Calculated properties

## Cs2InBiI6 (Fm-3m), (111)-plane biaxial strain: -3%
TPSSh results
theoretical minimum direct band gap: 1.069 eV

## NaPbTiBiO6 (F-43m)
r²SCAN results
theoretical minimum direct band gap: 1.345 eV

## CaZrO3 (I4/mcm)
HSE results
theoretical minimum direct band gap: 5.428 eV

## BaZrO3 (I4/mcm)
GW (G0W0 from r2SCAN) results
theoretical minimum direct band gap: 4.954 eV
median photon energy of the optical transitions: 10.07 eV
observed: BaZrO3 (cubic perovskite, Pm-3m): smallest direct gap 4.86 eV (UV-visible transmittance)

## GeCl2F2 (Fdd2)
HSE06+D3(BJ) results
theoretical minimum direct band gap: 6.270 eV

## Mg2KAlTe4 (I-42m)
r²SCAN results
theoretical minimum direct band gap: 2.246 eV

## Mg2AsBiO6 (R3), lattice fixed to that of Mg2ScBiO6
HSEsol results
theoretical minimum direct band gap: 3.880 eV
directional harmonic mean hole mass ⟨1/mh*⟩⁻¹: 2.151 mₑ

## NaGaS2 (I-42d), on the lattice of AgGaS2
HSE results
theoretical minimum direct band gap: 4.309 eV
directional harmonic mean hole mass ⟨1/mh*⟩⁻¹: 0.802 mₑ

## LaCuOSe (P4/nmm)
evGW@r2SCAN results
theoretical minimum direct band gap: 2.999 eV
observed: band gap 2.82 eV

## hexagonal Al4SiC4, (0001)-plane biaxial strain: -1%
CAM-B3LYP results
theoretical minimum direct band gap: 5.932 eV
observed: unstrained Al4SiC4 (hexagonal wurtzite-type Al4SiC4, P63mc): smallest direct gap 3.2 eV (phase modulated spectroscopic ellipsometry)

## RbICl2 (P63/mmc)
HSE results
theoretical minimum direct band gap: 3.500 eV
directional harmonic mean hole mass ⟨1/mh*⟩⁻¹: 2.319 mₑ

## GaPbIO6 (P312)
HSE results
theoretical minimum direct band gap: 3.706 eV
directional harmonic mean hole mass ⟨1/mh*⟩⁻¹: 0.603 mₑ

## AgScSe2 (Ama2)
HSE results
theoretical minimum direct band gap: 1.922 eV

## FrKLuAgCl6 (F-43m)
HSE results
theoretical minimum direct band gap: 5.552 eV
median photon energy of the optical transitions: 10.75 eV

## beta-Y2Si2O7 (C2/m)
DFT-LDA results
theoretical minimum direct band gap: 4.682 eV

## Ga2Sb2Te5Se (P1)
HSE results
theoretical minimum direct band gap: 1.560 eV

## Cd2BiSbO6 (R-3)
r²SCAN results
theoretical minimum direct band gap: 3.068 eV

## C8H6BrN3O2 (P-1)
r2SCAN0 results
theoretical minimum direct band gap: 4.923 eV

## Cd2MgZn3S6 (Pm)
vdW-DF-C09 results
theoretical minimum direct band gap: 1.725 eV

## CsRbLiSb (P21/m)
HSE results
theoretical minimum direct band gap: 1.654 eV

## CaWSe4 (I41/a)
evGW@r2SCAN results
theoretical minimum direct band gap: 1.791 eV
median photon energy of the optical transitions: 4.731 eV

## C4H11NO2S (Pmn21), under +2.25% shear between [100] and [001]
HSE06+D3 results
theoretical minimum direct band gap: 8.095 eV
directional harmonic mean hole mass ⟨1/mh*⟩⁻¹: 1.464 mₑ
strain energy per atom: 0.211 meV atom⁻¹
shearing stress: 0.352 GPa

## SeO2 (Aea2)
LDA+SOC results
theoretical minimum direct band gap: 1.921 eV

## SiO2 (P6222), -2.4% strain applied along the [0001] axis
HSE results
theoretical minimum direct band gap: 7.804 eV
strain energy per atom: 2.576 meV atom⁻¹
uniaxial stress σ (positive in tension): -2.454 GPa
observed: unstrained SiO2 (P42/mnm): optical gap 8.75 eV (single crystal, 290 K, optical absorption threshold)